Calculated properties

[r2SCAN+U] orthorhombic CrGe₂O₆ in Amm2: theoretical density = 5.76 g/cm³, ΔE vs. competing phases = 20 meV/atom, electronic density of states at the Fermi level N(EF) = 0.11 per eV per atom
[r²SCAN] monoclinic ZnCo₄Fe₁₁Hf₈ in C2/m: magnetic moment = 1.04 μB per atom
[r²SCAN] NaAgO2 in C2/c: theoretical energy gap = 0.70 eV
[r2SCAN+rVV10] SrZnOF2 in Cmcm: volume per atom = 12.9 Å3/atom
[r²SCAN] Mg2NiPt in I4/mmm: volume per atom = 14.6 Å3/atom
[r2SCAN+rVV10] rhombohedral KNO₃ in R3m: K0 = 21 GPa
[GGA-PBE] rhombohedral V₂TiB₆ in R3̄m: magnetic moment = 0.00 μB per atom
[GGA-PBE] hexagonal Ta₂MgB₆ in P6/mmm: E_f = -0.57 eV per atom
[r²SCAN] Ca3WO6 in R3: E_f = -3.04 eV per atom [experimental value: Ca3WO6 (P21/c): formation enthalpy -2930 kJ/mol (298 K, thermochemical tables)]
[r²SCAN] orthorhombic Ir₄CaLiB₄ in F222: E_f = -0.61 eV per atom
[GGA-PBE] cubic RhCr₃N in Pm3̄m: theoretical density = 8.01 g/cm³, ΔE vs. competing phases = 4 meV/atom, E_coh = 4.94 eV per atom, electronic density of states at the Fermi level N(EF) = 0.99 per eV per atom
[r²SCAN] orthorhombic CaB₂O₄ in Aea2: theoretical density = 2.72 g/cm³, ΔE vs. competing phases = 27 meV/atom, E_coh = 6.60 eV per atom [experimental value: CaB2O4 (calciborite, Pccn): density 2.878 g/cm³]
[r2SCAN+rVV10] trigonal WGaLuO₆ in P312: E_f = -2.73 eV per atom
[r²SCAN] Ti3Rh2IrAs3 in P3m1: magnetic moment = 0.00 μB per atom
[r²SCAN] hexagonal GaSrGe in P6₃mc: theoretical energy gap = 0.00 eV
[HSE] Cu2GaAlSe4 in I-4: theoretical energy gap = 1.78 eV [experimental value: CuAl0.5Ga0.5Se2 (alloy): band gap 2.21 eV (single crystal, 10 K, from A exciton series, wavelength-modulated reflectivity)]
[r²SCAN] orthorhombic Fe₃O₃N in Ima2: largest atomic magnetic moment = 3.76 Bohr magnetons, saturation magnetic polarisation Js = 0.80 T, magnitude of the spin polarisation of the Fermi-level density of states = 13 %, energy gain of the FM state over the most stable alternative spin configuration = -450 meV per magnetic atom
[r²SCAN] orthorhombic NaB₃C in Pnma: theoretical density = 2.60 g/cm³, E_coh = 5.52 eV per atom
[r2SCAN+rVV10] monoclinic FeMgCsS₃ in C2/m: largest atomic magnetic moment = 3.46 Bohr magnetons, saturation magnetic polarisation Js = 0.00 T, energy gain of the FM state over the most stable alternative spin configuration = -188.4 meV per magnetic atom
[GGA-PBEsol] orthorhombic CoSc₂Lu₂ in Pbcm: volume per atom = 21.9 Å3/atom
[r²SCAN] monoclinic Re₃B in C2/m, NM calculation: shear modulus = 148 GPa, Young's modulus E = 392 GPa
[the RPA on the volume (on PBEsol's orbitals)] Cs2TeI5Br in I4mm: volume in the random-phase approximation = 43.01 Å3/atom
[HSE] tetragonal ZrO₂: theoretical energy gap = 5.74 eV [experimental value: band gap 5.8 eV (tetragonal)]
[r²SCAN] orthorhombic OsBr₄ in Cmmm: theoretical density = 5.70 g/cm³, E_coh = 2.94 eV per atom
[r²SCAN] hexagonal HgNa in P6₃/mmc: E_f = -0.21 eV per atom [experimental value: HgNa (Cmcm): formation enthalpy -42.6 kJ/mol (298 K)]
[GGA-PBE] tetragonal Fe₂CsF₇ in P4/mmm: magnetic moment = 0.00 μB per atom
[r2SCAN+U] monoclinic MoNa₃F₆ in P2₁/c: E_f = -2.96 eV per atom
[r2SCAN+rVV10] K4Li3As7Te7O42 in P312: shear modulus = 39 GPa, Young's modulus E = 101 GPa
[r²SCAN] trigonal CuBiS₂ in P3̄m1: volume per atom = 22.2 Å3/atom [experimental value: CuBiS2 (Pnma): volume 21.81 Å³/atom (diffraction)]
[r²SCAN] trigonal ScNaTeSe in P3m1: volume per atom = 26.1 Å3/atom
[r²SCAN] rhombohedral LiUB₂O₆ in R3̄: volume per atom = 10.8 Å3/atom
[PBEsol+U+V (U and V by linear response)] orthorhombic perovskite OsNaO₃, element: Os: PBEsol+U+V max. site moment = 1.19 Bohr magnetons